Computed values

Hf₃PtS₇Se in P3m1
functional: DFT-LDA
formation energy: -1.36 eV per atom

Au in Fm-3m, +2.4% uniaxial strain along [110]
functional: EAM (force field)
volume: 17.0 Å³ per atom
lab value: unstrained Au (Fm-3m): volume 16.96 Å³/atom (diffraction)

Cr-Pd-Zn compound CrPd₁₂Zn₃ in P4/mmm
functional: HSE06 hybrid DFT
theoretical band gap: 0.00 eV

RbPbRhF₆ (rubidium lead rhodium fluoride) in F4̄3m
functional: PET-MAD-S 1.6 (machine-learned potential)
lowest optical phonon at the zone centre (negative if imaginary): -109.5 cm⁻¹

C₄H₁₀Cl₂N₆O₄Zn in P2₁/c, at 8 GPa
functional: GGA-PBEsol
remark: without LO-TO splitting
highest zone-center phonon frequency: 3413 cm⁻¹

BaSr2Zn4 in Immm
functional: PET-OMat-S (machine-learned potential)
bulk modulus: 25 GPa

BiK₂Mg₂Sb in P4mm
functional: DFT-LDA
elastic constant C33: 41.67 GPa
elastic constant C44: 11.36 GPa
Poisson's ratio (Hill average): 0.253
longitudinal speed of sound in a polycrystal: 3.413 km/s
transverse speed of sound in a polycrystal: 1.962 km/s
elastic Debye temperature: 207.2 K

Mn-Co-Bi compound MnCoBi₃ in Cmmm
functional: r2SCAN meta-GGA
density: 9.962 g/cm³
mean distance to the nearest neighbour: 2.699 Å
lattice constant a: 8.750 Å
lattice constant b: 14.05 Å
lattice constant c: 4.018 Å
mean distance from the Co site to its 9 nearest neighbours: 2.718 Å

C₅H₆N₂O₅ in P1̄, at 3 GPa
functional: rVV10
mean electron effective mass: 3.17 electron masses

Ca4SnGeS6 in C2/m
functional: GGA-PBEsol
remark: without LO-TO splitting
highest zone-center phonon frequency: 259 cm⁻¹

Sn4S3Te in Cmmm, at 8 GPa
functional: PET-OMat-S (machine-learned potential)
volume: 23.8 Å³ per atom

V3Mo5 in Im-3m
functional: r2SCAN meta-GGA
density of states within about 0.2 eV of the Fermi level: 0.522 states/eV per atom
shear modulus (Hill average): 89.26 GPa
Young's modulus (Hill average): 239.1 GPa
elastic constant C11: 436.4 GPa
elastic constant C12: 153.9 GPa
elastic constant C44: 65.07 GPa

GeSi₃Sn₄ in Amm2
functional: r2SCAN meta-GGA
volume: 27.5 Å³ per atom

C2H4Bi4 in Cc
functional: rVV10
density: 6.742 g/cm³
mean distance to the nearest neighbour: 1.740 Å
lattice constant a: 5.312 Å
lattice constant b: 16.53 Å
lattice constant c: 9.714 Å
β of the conventional cell: 93.77 °

Mn4N in Pm-3m
functional: GGA-PBEsol
remark: doubtful
density of states within about 0.2 eV of the Fermi level: 0.963 states/eV per atom
spin polarisation near the Fermi level: 59.19 %
largest spin moment on one atom: 3.048 μB
lab value: ordered moment 3.7 μB (for Mn, 300 K, corner Mn site, neutron diffraction)

AlAsCdTe in R3m, using the CdAlSbTe cell parameters
functional: r2SCAN meta-GGA
theoretical band gap: 0.34 eV

GeH₄ in C2/c, at 2 GPa
functional: r2SCAN-L
hole mass (harmonic mean over directions): 0.913 m_e

V3Fe4Ga in Pmmm
functional: GGA-PBEsol
formation energy: -0.25 eV per atom

fluorite-type SiO2 in Fm-3m
functional: r2SCAN meta-GGA
theoretical band gap: 2.71 eV
lab value: SiO2 (quartz, P3121): band gap 9.0 eV (approximate)

Mo-Fe-Pt compound MoFe₂Pt₃ in P4/mmm, -2.4% biaxial strain parallel to (001)
functional: r2SCAN meta-GGA
net magnetic moment: 1.19 μB per atom

GdTlSe₂ (gadolinium thallium selenide) in R3̄m
functional: HSE06 hybrid DFT
formation energy: -1.54 eV per atom

Ca₃SnNb₂O₉ (calcium tin niobium oxide) in P3̄m1
functional: r2SCAN meta-GGA
density of states within about 0.4 eV of the Fermi level: 0.268 states/eV per atom

KAu₂P (potassium gold phosphide) in I4̄2d, +0.75% biaxial strain parallel to (001)
functional: vdW-DF-C09
hole mass (harmonic mean over directions): 0.319 m_e

Fr3HI2 in P-3m1
functional: HSE06 hybrid DFT
elastic constant C33: 12.75 GPa
elastic constant C44: 6.34 GPa
Poisson's ratio (Hill average): 0.297
longitudinal speed of sound in a polycrystal: 1.616 km/s
transverse speed of sound in a polycrystal: 0.868 km/s
elastic Debye temperature: 76.56 K